Computed values

With HSE06, we obtain for InGa5P6 in P3m1 a CBM effective mass of 0.20 m_0.
With N12, we obtain for BeS2 in Pa-3 a lowest Γ-point phonon frequency excluding acoustic modes (imaginary reported as negative) of 207.4 cm⁻¹, an average high-frequency dielectric constant of 8.520, an orientationally averaged refractive index in the long-wavelength limit of 2.919 and an extraordinary minus ordinary refractive index of 0.000.
With HSE06, we obtain for V2TaNbC4 in Pmm2 a calculated energy gap of 0.00 eV.
Calculations on TaNbNi in Cmmm with PBEsol yield a V/N of 15.1 Å3/atom.
Calculations on Li2MgSnSe4 in P2/m with HSE06 yield an enthalpy of formation of -1.01 eV/atom.
Calculations on Ca2IrAgC in P4/mmm with vdW-DF-cx yield an enthalpy of formation of -0.29 eV/atom.
With DD-r2SCANH, we obtain for MgSe2 in Pnnm a calculated energy gap of 2.28 eV.
Calculations on CsTlZrF6 in P312 with r²SCAN (remark: doubtful) yield a reciprocal of the direction-averaged inverse hole effective mass of 6.035 m_0.
Calculations on BaGa2S2Se2 in Cccm with PET-OMAD-S (machine-learned potential) yield an enthalpy of formation of -1.14 eV/atom.
With PET-OMat-S (machine-learned potential), we obtain for RbKZn2Bi2 in P-3m1 (remark: without LO-TO splitting) an ω_max(Γ) of 157 cm⁻¹.
With HSE06, we obtain for AlPS2Se2 in P1 a calculated minimum direct energy gap of 3.153 eV.
Calculations on MgZrAg in P6_3/mmc with BLYP yield a V/N of 20.7 Å3/atom.
With PBEsol+DMFT, we obtain for nickel monogermanide in Pm-3m a long-time d-shell moment in the paramagnet (maximum over sites) of 0.044 μB, a largest instantaneous d-electron local moment of 0.960 μB and a quasiparticle mass enhancement factor m*/mb of 1.164.
Calculations on BaSrPtGa in R3m (at 2 GPa) with PET-MAD-S 1.6 (machine-learned potential) (remark: without LO-TO splitting) yield an ω_max(Γ) of 191 cm⁻¹.
With LDA, we obtain for TaMnS4 in P2/m a calculated energy gap of 0.00 eV.
Calculations on CaAgGeSi2 in I4mm with optB88-vdW yield an enthalpy of formation of -0.11 eV/atom.
Calculations on TiGeO4 in Cmmm with RPA@r2SCAN yield an energy relative to the I-4m2 phase of -55.02 meV per atom.
Calculations on YAgOS in R-3m with r²SCAN yield an a-axis length of 3.906 Å, a lattice constant c of 31.58 Å, a density of 5.845 g/cm^3 and an average nearest-neighbor distance ⟨dNN⟩ of 2.402 Å.
With HSE06, we obtain for AgRhSe2 in R3m a calculated minimum direct energy gap of 1.128 eV.
Calculations on w-BN in P63mc (-1% biaxial strain in the (11-20) plane) with PBEsol+D3(BJ) yield a calculated energy gap of 4.91 eV. In experiments on unstrained BN (phase not stated), the band gap is 6.4 eV (300 K, indirect).
With LDA, we obtain for Hf2AuB2 in Cmmm an electronic DOS in a window of about ±0.2 eV centered on the Fermi energy of 0.412 states/eV per atom.
Calculations on wurtzite boron monophosphide in P6_3mc (+0.8% uniaxial strain along [0001]) with LDA yield a strain energy Es of 0.875 meV per atom and a σ_uniaxial (tensile > 0) of 3.752 GPa.
Calculations on Fe7Co in R-3m with HISS yield a calculated energy gap of 0.00 eV.
With rVV10, we obtain for Ti3PtS4Se2Te2 in P1 an enthalpy of formation of -0.95 eV/atom.
Calculations on sphalerite-type cadmium(II) telluride (+1% biaxial strain in the (110) plane) with PET-OMAD-S+D3(BJ) (machine-learned potential) yield a V/N of 33.3 Å3/atom. Experimentally, unstrained CdTe (F-43m) has a volume of 34.01 Å³/atom (diffraction).
Calculations on Sr2Ca2Ru4SiGe3 in I4mm (+2.4% biaxial strain in the (001) plane) with PBEsol+DMFT yield a long-time d-shell moment in the paramagnet (maximum over sites) of 0.031 μB, a largest instantaneous d-electron local moment of 1.403 μB and a quasiparticle mass enhancement factor m*/mb of 1.072.
Calculations on MgCdZn2S4 in R3m with MS1 yield a reciprocal of the direction-averaged inverse hole effective mass of 0.586 m_0.
With r2SCAN-L, we obtain for NaAlSe2 in C2/c (-1.6% biaxial strain in the (001) plane) a V/N of 24.0 Å3/atom.
With SevenNet-0 (machine-learned potential), we obtain for Cd2ZrO4 in Imma an enthalpy of formation of -2.02 eV/atom.
Calculations on Cr2Ta2C3 in C2/m (+2% biaxial strain in the (010) plane) with r²SCAN yield a V/N of 11.1 Å3/atom.
With BEEF-vdW, we obtain for PbZnSe2 in Cm a reciprocal of the direction-averaged inverse hole effective mass of 0.447 m_0.
Calculations on TaNb2Mo3 in P4/mmm (on the lattice of TaW2Mo3) with PBEsol yield a ρ(300 K) of 4.1 μΩ·cm.